First-principles data

In the lab, KOs2O6 (Fd-3m) shows a band gap of 0 eV (β-pyrochlore, a metal, no gap). When KOs2O6 (space group Fd-3m) is calculated with LDA, the calculated energy gap is 0.00 eV.

When MgWO4 (P2/c) is measured, the band gap is 4.06 eV (wolframite, monoclinic). When wolframite-type magnesium tungstate (space group P2/c) (using the r²SCAN-relaxed structure) is calculated with DD-RSH-CAM with spin-orbit coupling, the calculated energy gap is 6.16 eV.

In the lab, Fe2TiO4 (Fd-3m) shows a band gap of 2.12 eV. When Fe2TiO4 (space group Imma) is calculated with HSE06+D3 (remark: D3 may have made this false), the calculated energy gap is 1.24 eV.

We ran rev-vdW-DF2 on Ru2VSi (space group Fm-3m) and found that its calculated energy gap is 0.00 eV.